Calculated properties

MnZn3S4 [P-4m2, no. 115] / DFT (r2SCAN) / net magnetic moment 0.00 μB/atom
Heusler AlHfPd2 / DFT (r2SCAN) / formation energy -0.85 eV/atom
Mn4Al3 [I4/mmm], no spin / DFT (r2SCAN) / density 6.07 g/cm³ / cohesive energy 3.35 eV/atom / states at Fermi level 0.917 per eV per atom
Mg2BaP2 [P-3m1, no. 164] / DFT (r2SCAN) / volume 25.1 Å³/atom
MnGeO3 perovskite / DFT (r2SCAN) / volume 9.6 Å³/atom; vs experiment: MnGeO3 (Pbca): volume = 12.07 Å³/atom (diffraction)
antiperovskite SnEu3O / r²SCAN, at 300 K with vibrations / volume at 300 K with vibrations by r2SCAN 25.43 Å³ per atom
FeAl3Si2 [Pbcn], (010) surface, no spin / DFT (r2SCAN) / surface energy 1.50 J/m2
Na2Zn2O3 [P43212] / the RPA on the bulk modulus (on PBEsol's orbitals) / bulk modulus by the RPA 87.5 GPa
AlBaKH6 [Pnma, no. 62] / DFT (r2SCAN) / formation energy -0.43 eV/atom
Zr3Nd2O8Cl2 [Pbcn, no. 60] / hybrid DFT (HSE06) (remark: 4f levels left out) / theoretical band gap 5.79 eV
InSc2S [R-3m, no. 166] / DFT (r2SCAN) / excess of the states just below the Fermi level over those just above 13 % / density of states on the side that has fewer 0.41 per eV per atom
MnNi3Mg3O8 [R-3m, no. 166] / hybrid DFT (HSE06) / largest atomic moment 2.65 μB / magnetisation 0.24 T / lead of parallel spins over the best other order -7 meV per magnetic atom